[DFT (PBEsol)] Mg3ZnO4 (Cmmm, no. 65): calculated smallest direct gap = 3.381 eV
[DFT (PBE)] CdMnTi2O6 (R3, no. 146), under +3.6% shear between [11-20] and [0001]: mean distance to the nearest neighbour = 1.942 Å, shortest distance from Ti to its first shell of neighbours = 1.879 Å, longest distance from Ti to its first shell of neighbours = 2.140 Å
[DFT (PBEsol)] Ta2O5 (Cmmm, no. 65), biaxially strained by +2% in the (100) plane (remark: without LO-TO splitting): highest zone-center phonon frequency = 822 cm-1
[MEAM (force field)] LiMg2 (P6_3/mmc, no. 194), +1% axial strain in the [0001] direction: volume = 21.8 Å³/atom
[DFT (PBE)] Ru2CoPdSi8 (R3m, no. 160): volume = 14.8 Å³/atom
[LAK] K3InCl6 (Fm-3m, no. 225) (remark: doubtful): hole mass (harmonic mean over directions) = 2.158 m_e
[PET-OMAD-S (machine-learned potential)] SrPbTi2O6 (Fm-3m, no. 225), under uniaxial strain of +1.5% in the [111] direction, other dimensions fixed: energy relative to the unstrained cell = 2.599 meV/atom, uniaxial stress, positive in tension = 4.554 GPa
[DFT (PBEsol)] AlN (Fm-3m, no. 225), biaxially strained by +1% in the (111) plane: volume = 8.4 Å³/atom; vs expt.: unstrained AlN (P63mc): volume 10.43 Å³/atom (diffraction)